Calculations on the (010) surface of MgCd2S3 in Immm (10.7 Å film) with HSE06 yield a calculated minimum direct energy gap of 2.193 eV. Calculations on the orthorhombic KCN(001) surface in No. 59 (film 10.5 angstroms in thickness) with N12-SX yield a calculated minimum direct energy gap of 6.559 eV. Calculations on the KCs2I3(11-20) surface in No. 164 (film 7.9 angstroms in thickness) with r2SCAN yield a calculated minimum direct energy gap of 3.975 eV. Calculations on the (101) surface of Rb2PdBr4Cl2 in I4/mmm (5.9 Å film) with sX-LDA yield a calculated minimum direct energy gap of 1.745 eV. With HISS, we obtain for the Bi2O3(010) surface in No. 60 (film 10.4 angstroms in thickness) a calculated minimum direct energy gap of 4.063 eV. When bulk Bi2O3 (β, tetragonal, P-421c) is measured, the band gap is 2.58 eV. Calculations on the (010) surface of Bi3AsS3 in P21/m (6.2 Å film) with HISS yield a calculated minimum direct energy gap of 0.509 eV. With HSE06, we obtain for the (11-20) surface of CsCaInBr6 in P312 (14.4 Å film) a calculated minimum direct energy gap of 3.538 eV. With r2SCAN, we obtain for the Al2GeTe(110) surface in No. 122 (film 6.3 angstroms in thickness) a calculated minimum direct energy gap of 0.200 eV. With PBEsol, we obtain for the (11-20) surface of ScInN2 in P3m1 (7.1 Å film) a calculated minimum direct energy gap of 1.042 eV. With HSE06+D3, we obtain for a sheet of PH4Br in No. 129 (3-layer stack) a calculated minimum direct energy gap of 4.632 eV. Calculations on the Cd3Mg2S4Te(11-20) surface in No. 160 (film 6.3 angstroms in thickness) with HSE06 yield a calculated minimum direct energy gap of 2.688 eV. Calculations on the Pb3MgS4(11-20) surface in No. 166 (film 10.1 angstroms in thickness) with r2SCAN yield a calculated minimum direct energy gap of 0.803 eV. Calculations on the (11-20) surface of KBrF6 in R-3m (3.8 Å film) with HISS+SOC yield a calculated minimum direct energy gap of 5.700 eV. With r2SCAN, we obtain for the SnIn2S(110) surface in No. 122 (film 8.8 angstroms in thickness) a calculated minimum direct energy gap of 0.944 eV. With HSE06@PBE, we obtain for the (10-10) surface of Al2GaB3N6 in P31m (4.3 Å film) a calculated minimum direct energy gap of 3.263 eV. Calculations on Sc2Ge2Se5 in No. 8 with LDA yield a calculated minimum direct energy gap of 1.320 eV. With r²SCAN+rVV10, we obtain for the Rh2LaB2N(100) surface in No. 139 (film 3.9 angstroms in thickness) (remark: doubtful: the gap is so narrow that the bands may be crossed or inverted) a calculated minimum direct energy gap of 0.115 eV. With HSE06, we obtain for Al2Ga3As2Sb3 in No. 119 a calculated minimum direct energy gap of 0.948 eV. With PBEsol, we obtain for the Cd5S2Se3(11-20) surface in No. 160 (film 8.5 angstroms in thickness) a calculated minimum direct energy gap of 1.468 eV. With HSE06, we obtain for the (101) surface of CdO in I4/mcm (8.0 Å film) a calculated minimum direct energy gap of 2.004 eV. When CdO (Fm-3m) is measured, the smallest direct gap is 2.22 eV (polycrystal, optical, degenerate n-type, annealed at 800 C, Burstein shifted, photocurrent spectroscopy). Calculations on the Bi2SeO6(110) surface in No. 68 (film 10.7 angstroms in thickness) with r²SCAN+D3(BJ)-ATM yield a calculated minimum direct energy gap of 3.198 eV. Calculations on the Bi2CdK4(11-20) surface in No. 166 (film 15.2 angstroms in thickness) with PBEsol yield a calculated minimum direct energy gap of 0.232 eV. With HISS+SOC, we obtain for the (100) surface of AgZnAsO4 in I-4 (12.4 Å film) a calculated minimum direct energy gap of 3.677 eV. Calculations on the high-pressure UO3(100) surface (film 13.0 angstroms in thickness) with PBEsol yield a calculated minimum direct energy gap of 1.768 eV. Measurements on bulk UO3 (P21) find a band gap of 2.17 eV (experimental value quoted from Idriss).